Task: estimate the DFT (PBEsol) result for Al6BP7 (R3m).
Answer: theoretical E_g 1.01 eV

Q: What does TASK give for Ba4PBiSe (No. 107)?
A: The theoretical E_g is 1.52 eV.

Task: estimate the evGW@r2SCAN result for AuAgBaSiTe3Se (No. 1).
Answer: theoretical E_g 1.27 eV

Q: What does PBEsol+D3(BJ) give for Be3Pb3S2Se4 (No. 8) (-1.5% uniaxial strain along [010])?
A: The theoretical E_g is 0.53 eV.

Task: estimate the mTASK result for In4Au4TeSe7 (No. 6).
Answer: theoretical E_g 2.34 eV

Experimentally, WSSe (R3m) has an optical gap of 1.77 eV (film, 1 layer, 295 K, micro-photoluminescence peak).
Q: What does GLLB-SC give for WSSe (No. 156)?
A: The theoretical E_g is 1.02 eV.

Task: estimate the evGW0@PBEsol result for HgZn3S2Se2 (No. 160).
Answer: theoretical E_g 1.63 eV

Q: What does DFT (PBEsol) give for PtFeSr2O6 (No. 148) (on the lattice of Ca2FePtO6)?
A: The theoretical E_g is 0.00 eV.

Task: estimate the DFT (PBEsol) result for Al2TeS (No. 123) (on the lattice of Ga2TeS).
Answer: theoretical E_g 0.00 eV

Task: estimate the HSE06 hybrid DFT result for Cd5MgSSe5 (P3m1).
Answer: theoretical E_g 1.76 eV

In the lab, TiO2 (Pbcn) shows a band gap of 3.18 eV (powder, nanostructure, valence-loss EELS and UV-VIS diffuse reflectance).
Task: estimate the TASK result for TiO2-II (Pbcn).
Answer: theoretical E_g 3.42 eV

Q: What does DFT (PBEsol) give for Ag2Pd5S (No. 107)?
A: The theoretical E_g is 0.00 eV.

Q: What does HSE06 hybrid DFT give for RhBaSbO6 (No. 163)?
A: The theoretical E_g is 1.60 eV.

Q: What does HSE12s give for AuPt4Ti5 (No. 123)?
A: The theoretical E_g is 0.00 eV.

Q: What does DFT (PBEsol) give for RhLiZnGa (Pm) (+2.25% uniaxial strain along [001], other dimensions held)?
A: The theoretical E_g is 0.00 eV.

Q: What does PBEsol+DMFT give for RuBe4Ge (No. 216)?
A: The theoretical E_g is 0.00 eV.

Q: What does DFT (PBEsol) give for Pt4MoTa (No. 47) (on the lattice of VMoPt4)?
A: The theoretical E_g is 0.00 eV.

Task: estimate the BLYP result for WAg4O5 (No. 87) (+1% biaxial strain in the (001) plane).
Answer: theoretical E_g 0.00 eV

Task: estimate the HSE06+D3(BJ) result for O (No. 15).
Answer: theoretical E_g 0.52 eV

Measurements on unstrained Ba3V2O8 (rhombohedral, R-3m) find an optical gap of 4.0 eV (fundamental absorption boundary, optical absorption).
Task: estimate the GW (G₀W₀@r2SCAN) result for Ba3V2O8 (R-3m) (+2% biaxial strain in the (0001) plane, other dimensions held).
Answer: theoretical E_g 6.22 eV

Task: estimate the r2SCAN meta-GGA result for AlHf2O (No. 194).
Answer: theoretical E_g 0.00 eV

Q: What does r2SCAN meta-GGA give for AlSc6N7 (No. 139) (at 6 GPa)?
A: The theoretical E_g is 0.33 eV.

Q: What does r2SCAN+D4 give for C4H4N8 (P21/c) (at 1.5 GPa)?
A: The theoretical E_g is 2.39 eV.

Q: What does DFT-LDA give for NaLiSc2S4 (P3m1)?
A: The theoretical E_g is 1.32 eV.